ScNaCs₂P₂ (space group #72) by r2SCAN+rVV10 → highest phonon frequency 350 cm-1, highest longitudinal phonon frequency at gamma 350 cm-1, mean phonon frequency 153 cm-1, Debye temperature of the mean phonon frequency 293 K, widest phonon gap 13 cm-1, zero point energy 28.4 meV/atom
natrotantite (Ta₄Na₂O₁₁) by r²SCAN → highest phonon frequency 900 cm-1, highest longitudinal phonon frequency at gamma 897 cm-1, mean phonon frequency 355 cm-1, Debye temperature of the mean phonon frequency 681 K, widest phonon gap 23 cm-1, zero point energy 66.0 meV/atom
Li₄ZnN₆H₁₂ (space group #20) by r²SCAN → highest phonon frequency 3509 cm-1, mean phonon frequency 1042 cm-1, Debye temperature of the mean phonon frequency 2000 K, widest phonon gap 1790 cm-1, zero point energy 193.9 meV/atom, isochoric specific heat at 298 K 1.60 J/(g K)
CaF2-type Ga₂Pt by r²SCAN → highest phonon frequency 200 cm-1, mean phonon frequency 132 cm-1, Debye temperature of the mean phonon frequency 253 K, widest phonon gap 0 cm-1, zero point energy 24.6 meV/atom, isochoric specific heat at 298 K 0.215 J/(g K)
W₂NaK₃O₈ (space group #15) by r²SCAN → highest phonon frequency 951 cm-1, mean phonon frequency 308 cm-1, Debye temperature of the mean phonon frequency 591 K, widest phonon gap 461 cm-1, zero point energy 57.3 meV/atom, isochoric specific heat at 298 K 0.440 J/(g K)
C14 Mn₂Ta by r²SCAN → highest phonon frequency 371 cm-1, mean phonon frequency 190 cm-1, Debye temperature of the mean phonon frequency 365 K, widest phonon gap 0 cm-1, zero point energy 35.3 meV/atom, isochoric specific heat at 298 K 0.238 J/(g K) [expt.: Debye temperature = 370 K (polycrystal, calorimetric, low-temperature)]
thorium titanate (ThTi₂O₆) (space group #15) by r²SCAN → highest phonon frequency 814 cm-1, highest longitudinal phonon frequency at gamma 814 cm-1, mean phonon frequency 364 cm-1, Debye temperature of the mean phonon frequency 699 K, widest phonon gap 21 cm-1, zero point energy 67.7 meV/atom
potassium nonahydridorhenate(VII) (K₂ReH₉) (space group #189) by r²SCAN → highest phonon frequency 2079 cm-1, mean phonon frequency 896 cm-1, Debye temperature of the mean phonon frequency 1719 K, widest phonon gap 767 cm-1, zero point energy 166.6 meV/atom, isochoric specific heat at 298 K 0.485 J/(g K)
CuCa₂O₂F₂ (space group #139) by r²SCAN (remark: may be too low, without LO-TO splitting) → highest phonon frequency 603 cm-1
SnMnBi₂O₆ (space group #146) by r2SCAN+U → highest phonon frequency 619 cm-1, mean phonon frequency 286 cm-1, Debye temperature of the mean phonon frequency 548 K, widest phonon gap 42 cm-1, zero point energy 53.1 meV/atom, isochoric specific heat at 298 K 0.301 J/(g K)
PdBa₂O₃ (space group #71) by r²SCAN (remark: has imaginary modes; may be too low, without LO-TO splitting) → highest phonon frequency 660 cm-1
wurtzite-stannite copper zinc silicon selenide by r²SCAN → highest phonon frequency 429 cm-1, highest longitudinal phonon frequency at gamma 426 cm-1, mean phonon frequency 173 cm-1, Debye temperature of the mean phonon frequency 332 K, widest phonon gap 150 cm-1, zero point energy 32.2 meV/atom
TaAgCaS₄ (space group #63) by r2SCAN+rVV10 → highest phonon frequency 471 cm-1, highest longitudinal phonon frequency at gamma 471 cm-1, mean phonon frequency 191 cm-1, Debye temperature of the mean phonon frequency 366 K, widest phonon gap 105 cm-1, zero point energy 35.5 meV/atom
ZnCdMg₃₀O₃₂ (space group #123) by r²SCAN → highest phonon frequency 718 cm-1, highest longitudinal phonon frequency at gamma 713 cm-1, mean phonon frequency 388 cm-1, Debye temperature of the mean phonon frequency 745 K, widest phonon gap 17 cm-1, zero point energy 72.2 meV/atom
Ba3YRhO6 (space group R-3c) by r²SCAN → highest phonon frequency 562 cm-1, highest longitudinal phonon frequency at gamma 562 cm-1, mean phonon frequency 270 cm-1, Debye temperature of the mean phonon frequency 518 K, widest phonon gap 0 cm-1, zero point energy 50.2 meV/atom
Sm₃Sb₅O₁₂ (space group #217) by r²SCAN → highest phonon frequency 707 cm-1, highest longitudinal phonon frequency at gamma 696 cm-1, mean phonon frequency 303 cm-1, Debye temperature of the mean phonon frequency 581 K, widest phonon gap 18 cm-1, zero point energy 56.3 meV/atom
γ-diindium triselenide (space group #169) by r2SCAN+rVV10 → highest phonon frequency 241 cm-1, highest longitudinal phonon frequency at gamma 241 cm-1, mean phonon frequency 132 cm-1, Debye temperature of the mean phonon frequency 253 K, widest phonon gap 9 cm-1, zero point energy 24.5 meV/atom
Mg2RhIrO6 (space group R3) by r²SCAN (remark: may be too low, without LO-TO splitting) → highest phonon frequency 635 cm-1
Cu₂BiLaO₂Te₂ (space group #99) by r²SCAN (remark: has imaginary modes; may be too low, without LO-TO splitting) → highest phonon frequency 500 cm-1
Fe₂P₃O₁₂ (space group #167) by r2SCAN+U (remark: may be too low, without LO-TO splitting) → highest phonon frequency 1062 cm-1
Co₂Nb₄N (space group #227) by r²SCAN → highest phonon frequency 563 cm-1, mean phonon frequency 232 cm-1, Debye temperature of the mean phonon frequency 445 K, widest phonon gap 229 cm-1, zero point energy 43.1 meV/atom, isochoric specific heat at 298 K 0.307 J/(g K)
Sr(H2PO2)2 (space group C2/c) by r2SCAN+rVV10 → highest phonon frequency 2448 cm-1, mean phonon frequency 782 cm-1, Debye temperature of the mean phonon frequency 1499 K, widest phonon gap 1210 cm-1, zero point energy 145.4 meV/atom, isochoric specific heat at 298 K 0.667 J/(g K)
L10 HgPd by r²SCAN → highest phonon frequency 160 cm-1, mean phonon frequency 97 cm-1, Debye temperature of the mean phonon frequency 185 K, widest phonon gap 0 cm-1, zero point energy 18.0 meV/atom, isochoric specific heat at 298 K 0.159 J/(g K)
Sn₂TlCl₅ (space group #140) by r2SCAN+rVV10 → highest phonon frequency 261 cm-1, highest longitudinal phonon frequency at gamma 259 cm-1, mean phonon frequency 111 cm-1, Debye temperature of the mean phonon frequency 212 K, widest phonon gap 0 cm-1, zero point energy 20.6 meV/atom
SnAg₂SiTe₄ (space group #42) by r2SCAN+rVV10 → highest phonon frequency 375 cm-1, highest longitudinal phonon frequency at gamma 363 cm-1, mean phonon frequency 119 cm-1, Debye temperature of the mean phonon frequency 227 K, widest phonon gap 157 cm-1, zero point energy 22.0 meV/atom
BiNiO₅As (space group #2) by r2SCAN+U → highest phonon frequency 877 cm-1, highest longitudinal phonon frequency at gamma 877 cm-1, mean phonon frequency 363 cm-1, Debye temperature of the mean phonon frequency 696 K, widest phonon gap 156 cm-1, zero point energy 67.5 meV/atom
Sr3AgPtO6 (space group R-3c) by r²SCAN (remark: may be too low, without LO-TO splitting) → highest phonon frequency 596 cm-1
RhBa₂TeO₆ (space group #166) by r²SCAN → highest phonon frequency 682 cm-1, highest longitudinal phonon frequency at gamma 682 cm-1
Cs₂CdSe₂O₆ (space group #166) by r²SCAN → highest phonon frequency 802 cm-1, highest longitudinal phonon frequency at gamma 801 cm-1, mean phonon frequency 282 cm-1, Debye temperature of the mean phonon frequency 541 K, widest phonon gap 207 cm-1, zero point energy 52.4 meV/atom
Al₃LiCs₂F₁₂ (space group #166) by r²SCAN → highest phonon frequency 791 cm-1, highest longitudinal phonon frequency at gamma 785 cm-1, mean phonon frequency 319 cm-1, Debye temperature of the mean phonon frequency 613 K, widest phonon gap 18 cm-1, zero point energy 59.4 meV/atom
CrGaBiO₆ (space group #102) by r²SCAN → highest phonon frequency 738 cm-1, mean phonon frequency 368 cm-1, Debye temperature of the mean phonon frequency 705 K, widest phonon gap 12 cm-1, zero point energy 68.4 meV/atom, isochoric specific heat at 298 K 0.398 J/(g K)
delafossite copper(I) aluminate (space group #166) by r²SCAN → highest phonon frequency 881 cm-1, highest longitudinal phonon frequency at gamma 881 cm-1, mean phonon frequency 420 cm-1, Debye temperature of the mean phonon frequency 806 K, widest phonon gap 0 cm-1, zero point energy 78.1 meV/atom